| Formula | Symmetry | Case | measured | Method | Volume per atom [Å³/atom] |
|---|---|---|---|---|---|
| As2SSe2 | C2/m | - | - | HSE06+D3(BJ) | 22 |
| AlCs2F6Rb | Fm-3m | - | - | r2SCAN | 18 |
| FMgO2Sb | P2_1/m | - | - | vdW-DF | 15 |
| C4Hf3Ta | P4/mmm | - | - | r2SCAN | 12 |
| ordered Sc0.25In0.25Al0.5N | C2/m | - | - | PBEsol | 10 |
| AlBN2 | Pm | at a pressure of 10 GPa | - | r²SCAN+rVV10 | 8 |
| ordered Mg0.5Zn0.5Hf0.25Zr1.75 | I4mm | uniaxially strained by +2% along [001] | - | MACE-MPA-0 (machine-learned potential) | 22 |
| BiCdSbTe | R3m | - | - | LDA | 37 |
| ordered Zn2Ta0.5Nb0.5N3 | Cm | - | - | HSE06 | 13 |
| OSc6 | P-31m | at a pressure of 0.5 GPa | - | HSE06 | 21 |
| In4NiPd | P4/mmm | - | - | SevenNet-0 (machine-learned potential) | 21 |
| O5Ta2 | Cmmm | - | O5Ta2 (Pmmm): volume 12.73 Å³/atom (diffraction) | PET-OMAD-S (machine-learned potential) | 14 |